Computed values

At the r2SCAN+rVV10 level, GdCrB4 (#55) shows an E_f of -0.68 eV/atom.
At the r2SCAN level, LaPdPt3B (#191) shows a modulus of rigidity of 67.9 GPa and a tensile modulus of 180 GPa.
At the r2SCAN level, CuCdP (#216) shows a V/N of 17.1 A^3/atom.
At the r2SCAN+rVV10, under hydrostatic pressure level, Fe5Ge2 (#12) shows a bulk modulus under hydrostatic pressure of 147 GPa.
According to DD-r2SCANH with spin-orbit coupling, ZnBeGe2N4 (I-4) has a calculated band gap E_g of 4.36 eV.
According to r2SCAN, a (10-11)-oriented surface of MgAs2O6 (#162) has a surface formation energy of 1.05 J/m2.
According to r2SCAN, Fe2Co3Al (#164) has a total magnetic moment per atom of 1.67 μ_B/atom.
At the r2SCAN+U level, monoclinic V2O3 (gap: own, wavelength: 589, thickness: 500) shows a calculated absorption onset relative to the band gap of 0.10 eV, a calculated Kane energy at the minimum direct band gap of 0.14 eV, a real refractive index (589 nm) of 2.45 and a refractive-index anisotropy at 589 nm of 0.509.
According to r2SCAN+rVV10, a (110)-oriented surface of elpasolite Cs2NaYCl6 has a surface formation energy of 0.31 J/m2.
At the r2SCAN level, TbTiSi (#129) shows a V/N of 20.8 A^3/atom. When it is measured, the volume is 20.44 Å³/atom (diffraction).
At the the RPA on the volume (on PBEsol's orbitals) level, KNa4Cl5 (#166) shows a RPA equilibrium volume of 23.30 A^3/atom.
According to r2SCAN, the (11-23) surface of Ir2Si3 (R-3c) has a work function φ of 4.81 eV.
At the r2SCAN level, ordered inverse spinel Zn2TiO4 shows an E_f of -2.36 eV/atom. As measured, Zn2TiO4 (P4322) has a formation enthalpy of -1649.8 kJ/mol (tetragonal, 298 K).
At the r2SCAN level, BaCoSbH2 (#194) shows a total magnetic moment per atom of 0.00 μ_B/atom.
At the spin-polarised G0W0@HSE06 level, TlV4O8 (#8) shows a height of the lowest empty d state above the conduction band bottom from one-shot GW on top of HSE06 of 0.00 eV.
According to r2SCAN+rVV10, Sb2TeI (#166) has a V/N of 35.9 A^3/atom.